DFT results

Task: estimate the DFT-r2SCAN result for AlNTa$_{3}$ (space group No. 63).
Answer: calculated band gap 0.0 eV

Task: estimate the DFT-HSE06 result for K$_{2}$Se$_{3}$Sn (space group No. 14).
Answer: calculated band gap 2.5 eV

Q: What does DFT-HSE06 give for GaO$_{6}$Sm$_{3}$ (space group No. 36) (remark: 4f levels left out)?
A: The calculated band gap is 5.3 eV.

Task: estimate the G0W0 with spin-orbit coupling result for O$_{3}$RbV (space group No. 57).
Answer: calculated band gap 5.6 eV
In the lab, O3RbV (Pbcm) shows a band gap of 3.1 eV (powder, 295 K, diffuse reflectance).

Q: What does DFT-HSE06 give for HfP$_{2}$S$_{6}$ (space group No. 43)?
A: The calculated band gap is 3.3 eV.

Task: estimate the DFT-r2SCAN result for InNaSe$_{2}$ (space group No. 166).
Answer: calculated band gap 1.5 eV

Task: estimate the DFT-HSE06 result for LiSn2P3O10 (space group P21/c).
Answer: calculated band gap 5.2 eV

Task: estimate the DFT-HSE06 result for Bi8IrSi7O28 (space group P1).
Answer: calculated band gap 2.3 eV